We ran EDIP (force field) on 10H-silicon carbide [P3m1] (-2.4% uniaxial strain along [0001]) and found that its volume is 10.2 Å³/atom. When unstrained SiC (P3m1) is measured, the volume is 10.34 Å³/atom (diffraction).
When lanthanum yttrium aluminum oxide (LaYAl2O6) [I-42m] (at 12 GPa) is calculated with SevenNet-0 (machine-learned potential), the volume is 10.1 Å³/atom.
When copper lead titanium oxide (Cu2PbTiO4) [I-4m2] (at 10 GPa) is calculated with DFT-PBE, the volume is 12.2 Å³/atom.
We ran PBE+D3(BJ) on titanium tin selenide (TiSnSe4) [P2/m] and found that its volume is 23.3 Å³/atom.
We ran DFT (LDA) on CdZnSSe [P3m1] (at 2 GPa) and found that its volume is 22.2 Å³/atom.
We ran DFT-PBE on B2MgO6Ti [R-3] (-0.8% biaxial strain in the (11-20) plane) and found that its volume is 9.3 Å³/atom.
When lithium calcium gallium telluride (Li3CaGaTe4) [P-43m] is calculated with PET-OMAD-S (machine-learned potential), the volume is 29.2 Å³/atom.
We ran DFT (LDA) on strontium zirconium ruthenium oxide (Sr2ZrRuO6) [P4/mbm] (+2% uniaxial strain along [110]) and found that its volume is 12.5 Å³/atom.